Calculated properties

Compound & Space group & Case & measured & Method & Remark & Result \\
\hline
Na3NbO8 & I-42m & - & - & PBE0@PBE & - & theoretical smallest direct gap 5.849 eV \\
LuIn$_3$ & Pm-3m, no. 221 & - & - & SCAN & doubtful: it includes the strain energy of another functional's geometry & energy of formation -0.48 eV/atom \\
MnFePd$_6$ & Fm-3m, no. 225 & - & - & r²SCAN & doubtful & spin polarisation near the Fermi level -40.17 % \\
Ti$_2$CuAl & Cmmm, no. 65 & - & - & revTPSS & - & theoretical band gap 0.00 eV \\
GaBNAs & R3m, no. 160 & - & - & DFT-LDA & - & theoretical band gap 0.00 eV \\
Mg$_3$ZnO$_4$ & Pm-3m, no. 221 & - & - & WC & doubtful: it includes the strain energy of another functional's geometry & energy relative to the P4/mmm structure -2.71 meV/atom \\
Ti$_2$HfMoC$_4$ & C2/m, no. 12 & +2.4% uniaxial strain along [010] & - & r²SCAN & - & volume 10.9 Å³/atom \\
NbP & I4$_1$md, no. 109 & -0.8% biaxial strain in the (100) plane & unstrained NbP (I41md): band gap 0 eV (a metal, no gap) & revTPSS & - & theoretical band gap 0.00 eV \\
Sn$_4$S$_5$Se$_3$ & P3m1, no. 156 & - & - & PET-OMat-S+D3(BJ) (machine-learned potential) & - & elastic constant C44 10.39 GPa; Poisson's ratio (Hill average) 0.249 \\
Nb$_4$ZrSe$_9$Te & P3m1, no. 156 & - & - & PBE+D3(BJ) & - & density 6.666 g/cm³; mean distance to the nearest neighbour 2.624 Å; lattice constant a 3.497 Å; lattice constant c 30.60 Å; mean distance from the Nb site to its 6 nearest neighbours 2.627 Å \\
ScAlN$_2$ & P3m1, no. 156 & +1.2% uniaxial strain along [11-20] & - & GGA-PBE & - & mean transverse strain -0.427 % \\
TiCo2Al & P4/mmm & -1.5% uniaxial strain along [001] & - & GGA-PBEsol & - & lattice constant a 4.080 Å; lattice constant c 2.855 Å; density 6.734 g/cm³; mean distance to the nearest neighbour 2.490 Å; shortest distance from Ti to its first shell of neighbours 2.490 Å; longest distance from Ti to its first shell of neighbours 2.490 Å \\